## rhombohedral promethium sulfide Pm4S3 (#166)
r2SCAN+rVV10 results
volume: 25.4 Å³/atom

## orthorhombic Gd-Ag-Au compound GdAgAu (#44)
r²SCAN results
volume: 22.0 Å³/atom

## antifluorite Rb2S (#225)
HSE06 results
volume: 39.3 Å³/atom
measured: volume 37.31 Å³/atom (diffraction)

## KC2N3 (P-62m)
r2SCAN+rVV10 results
volume: 12.8 Å³/atom
measured: KC2N3 (P21/c): volume 15.18 Å³/atom (diffraction)

## spinel Co2MnO4
r2SCAN+U results
volume: 9.8 Å³/atom

## tetragonal cesium gold telluride CsAuTe2 (#127)
r2SCAN+rVV10 results
volume: 37.6 Å³/atom

## hexagonal titanium cadmium boride Ti2CdB2 (#187)
r²SCAN results
volume: 12.8 Å³/atom

## monoclinic strontium calcium yttrium oxide Sr2Ca3Y4O11 (#12)
PBE results
volume: 14.9 Å³/atom

## tetragonal rubidium copper carbide Rb3CuC4 (#119)
r²SCAN results
volume: 26.5 Å³/atom

## tetragonal Li2MgSiSe4 (#121)
r2SCAN+rVV10 results
volume: 23.1 Å³/atom

## rhombohedral sodium vanadium nitride NaVN2 (#166)
PBE results
volume: 10.4 Å³/atom

## tetragonal Ba-Cd-Bi compound BaCdBi2 (#139)
r²SCAN results
volume: 34.4 Å³/atom